DFT results

Within HSE06+D3, ScSI [Pmmn] is found to have a calculated band gap of 2.47 eV.

Within r2SCAN meta-GGA, Pd<sub>2</sub>RbSb<sub>2</sub> [I4/mmm] (spin polarization neglected) is found to have a calculated band gap of 0.00 eV.

NbRhBa<sub>2</sub>O<sub>6</sub> [Fm-3m] was studied in r2SCANh, where its calculated band gap equals 2.39 eV.

Within HSEsol, AlCsI<sub>4</sub> [P2<sub>1</sub>/c] is found to have a calculated band gap of 4.29 eV.

Within r2SCAN+U+rVV10, La2MnGaO6 [P21/c] is found to have a calculated band gap of 1.10 eV.

When LaCoO3 (rhombohedral distorted perovskite, R-3c) is measured, the band gap is 0.6 eV. Within r2SCANh, LaCoO3 [P-1] is found to have a calculated band gap of 1.78 eV.

ThCu<sub>2</sub>Li<sub>2</sub>S<sub>4</sub> [R-3m] was studied in r2SCAN meta-GGA, where its calculated band gap equals 0.37 eV.

In the lab, In2CaS4 (Fd-3m) shows an optical gap of 2.03 eV (powder, direct, hydrothermal microspheres, UV-Vis DRS Tauc plot). Within DD-r2SCANH with spin-orbit coupling, In<sub>2</sub>CaS<sub>4</sub> [P-3m1] is found to have a calculated band gap of 2.15 eV.

Within HSE06 hybrid DFT, N<sub>3</sub>I [P2<sub>1</sub>/m] is found to have a calculated band gap of 2.98 eV.

BiAc<sub>3</sub>Se<sub>3</sub> [R3c] (start: r²SCAN) was studied in GW (G₀W₀@r2SCAN), where its calculated band gap equals 1.35 eV.

Experimentally, InSe (ε and β) has a band gap of 1.25 eV (298 K, direct, approximate). Within HSE06 hybrid DFT, InSe [I-42d] is found to have a calculated band gap of 1.67 eV.

Experiment gives HgO (Pnma) a band gap of 1.9 eV (powder). Within HSE06 hybrid DFT, orthorhombic HgO is found to have a calculated band gap of 2.93 eV.